First-principles data

In₂Ga₂N₃As (space group No. 160) by HSE06 -> theoretical band-gap energy 0.00 eV
Cu₂CdSiS₂Se₂ (space group No. 5), [100], [010] shear strain component = +2.25% by PBE0 -> theoretical band-gap energy 2.55 eV
Lu₄InGaN₂ (space group No. 187) by r2SCAN+SOC -> theoretical band-gap energy 0.00 eV
TaO2 (space group P-3m1) by HSE06+D3(BJ) -> theoretical band-gap energy 0.00 eV; vs measured: TaO2 (P42/mnm): band gap = 0.3 eV (film, spectroscopic ellipsometry)
As₂Te₅ (space group No. 12) by r2SCAN+D3(BJ) -> theoretical band-gap energy 0.00 eV
VWGe₄ (space group No. 12), (100) plane strained biaxially by -0.8% by LDA -> theoretical band-gap energy 0.00 eV
Nb₂SSeTe₂ (space group No. 156), (0001) plane strained biaxially by +1% by HSE06 -> theoretical band-gap energy 0.00 eV
Ca₈Cu (space group No. 225) by r²SCAN -> theoretical band-gap energy 0.00 eV
Zn₂ScPd₃ (space group No. 123) by M06-SX -> theoretical band-gap energy 0.00 eV
ZrRhAl₅ (space group No. 123), (100) plane strained biaxially by -1.6% by HSE06 -> theoretical band-gap energy 0.00 eV
silicon (space group No. 12) by GW (G0W0@PBE) -> theoretical band-gap energy 0.75 eV; vs measured: Si (phase not stated): band gap = 1.17 eV (0 K, zero-temperature limit)
ZrSn₃SSe₇ (space group No. 8) by HSE06 -> theoretical band-gap energy 0.45 eV